Simulation summary

Formula, Space group, System, expt., Theory, Result
Ba5Hf5Ge2S19, No. 4, -, -, r²SCAN+rVV10, energy above the convex hull of competing phases 28 meV atom⁻¹
ThNI, No. 166, -, -, r²SCAN+rVV10, D_calc 7.85 g/cm³; energy above the convex hull of competing phases 99 meV atom⁻¹; atomisation energy per atom 6.16 eV per atom
CsCd4As2I3, No. 131, -, -, r²SCAN+rVV10, conduction-band effective mass 0.16 m0
delafossite CoPdO2, -, -, "plasma energy = 4.13 eV (in the basal plane, at 295 K, from the optical conductivity, on a single crystal)", DFT-PBEsol, "ρel-ph (T = 300 K, lowest-resistivity direction) 3.01 uOhm cm; ρ_max/ρ_min over crystal directions 233.21; electron-phonon resistivity at 77 K in the Ziman approximation 0.60 uOhm cm; phonon-limited (1/ρ)(dρ/dT) at T = 300 K 0.38 % per K; Drude transport lifetime τtr at T = 300 K 83.7 fs; PBEsol plasma energy 3.60 eV"
NdCdOBr3, No. 164, temperature: 300, -, r²SCAN+rVV10, "κ_lat along the highest-conductivity axis (T = 300 K, r2SCAN+rVV10) 4.8 W m-1 K-1; lattice contribution to the thermal conductivity at 300 K (directional average, single isotope per element, r2SCAN + BTE) 3.34 W m-1 K-1; τ_4ph⁻¹/τ_tot⁻¹ for heat-carrying modes (r2SCAN-BTE, T = 300 K) 11 %; phonon mean free path at 50% cumulative lattice thermal conductivity at 300 K (BTE, r2SCAN) 32.3 nm"
Na2AgSb, No. 63, -, -, DFT (r2SCAN), formation energy per atom -0.45 eV per atom
HfBH, No. 166, species: O2, -, rev-vdW-DF2, energy liberated on incorporation of O2 9.56 eV per molecule; relative mass taken up as O2 in the first step 8.4 %
Ca3SiO, No. 194, -, "Ca3SiO (Pnma): band gap = 0.87 eV (powder, diffuse reflectance)", hybrid DFT (HSE06), calculated band gap 1.22 eV
Pt2Ga2Sn, No. 164, -, -, DFT-PBEsol, formation energy per atom -0.48 eV per atom
CaSiH, No. 166, -, -, r²SCAN+rVV10, D_calc 2.17 g/cm³; energy above the convex hull of competing phases 30 meV atom⁻¹; atomisation energy per atom 3.67 eV per atom; density of states at the Fermi energy 0.14 per eV per atom
InTeCl, No. 58, -, -, HSE06+D3, formation energy per atom -0.80 eV per atom
B2O3, No. 5, -, -, hybrid DFT (HSE06), calculated smallest direct gap 8.35 eV
LiCoF4, No. 65, spin polarisation off, LiCoF4 (P21/c): volume = 10.61 Å³/atom (diffraction), r²SCAN+U, volume per atom 9.9 Å3/atom
Se2Cl2, No. 41, -, Se2Cl2 (P21/c): volume = 29.72 Å³/atom (diffraction), r²SCAN+D4, volume per atom 34.1 Å3/atom
Ti2Pd3Pt3, No. 194, -, -, DFT-PBEsol, magnetic moment 0.00 μB per atom
SnICl, No. 62, -, -, rev-vdW-DF2, volume per atom 31.3 Å3/atom